First-principles data

Compound & Symmetry & System & Theory & Remark & Result & measured \\
\hline
orthorhombic GaAl₃N₄ & Pmn2₁ & - & HSE06 & - & calculated lowest direct bandgap 4.96 eV; calculated band-gap energy (incl. SOC) 4.96 eV & Al0.75Ga0.25N (alloy, wurtzite, P63mc): band gap = 5.25 eV (film, 300 K, deep-UV photoluminescence) \\
Sr7Nb2O12 & R32 & (01-12) surface & r2SCAN & on (01−12), with the saddle 0.08 eV below the gas & E_a(H₂(g) dissociative adsorption, r2SCAN) 0 eV & - \\
Ti5Ni16 & P-6m2 & no spin & r2SCAN & - & density ρ 8.13 g cm⁻³; cohesion energy 5.07 eV/atom; Fermi-level density of states 0.53 per eV per atom & - \\
orthorhombic Tl₂Ga₂Se₃S & Aea2 & elements: metals & r2SCAN & - & formation energy of the most stable exchange antisite pair 2.14 eV & - \\
orthorhombic RaLa₃Ga₄(001) slab & Pmmn & - & r²SCAN+rVV10 & - & work function φ 2.10 eV & - \\
rhombohedral TiV₂Tc₂ & R3̄m & - & r2SCAN & - & formation energy -0.43 eV/atom & - \\
cubic Rh₂InPb & Fm3̄m & - & r2SCAN & - & density ρ 12.43 g cm⁻³; E_compound − E_competing phases 156 meV/atom; cohesion energy 4.20 eV/atom; Fermi-level density of states 0.60 per eV per atom & - \\
monoclinic Ba₁₆GdSc₁₅O₄₀(100) slab & Pm & - & r2SCAN & - & surface energy γ 0.93 J m⁻² & - \\
NdCoSi & P4/nmm & - & PBEsol & - & B_0 74 GPa & - \\
monoclinic NiFe₂AsTe₂ & P2₁/m & - & r2SCAN & - & net magnetization 0.00 μ_B/atom & - \\
cubic Th₃Pt₃Sb₄ & I4̄3d & Hᵢ & r2SCAN & - & E_bind (single H interstitial) -1.21 eV; effective volume of one added hydrogen atom 4.7 Å³; net spin moment change of the simulation cell after inserting one hydrogen atom 0.00 Bohr magnetons & - \\
rhombohedral TiTa₂N₂(011̄5) slab & R3̄m & - & r2SCAN & - & work function φ 3.51 eV & - \\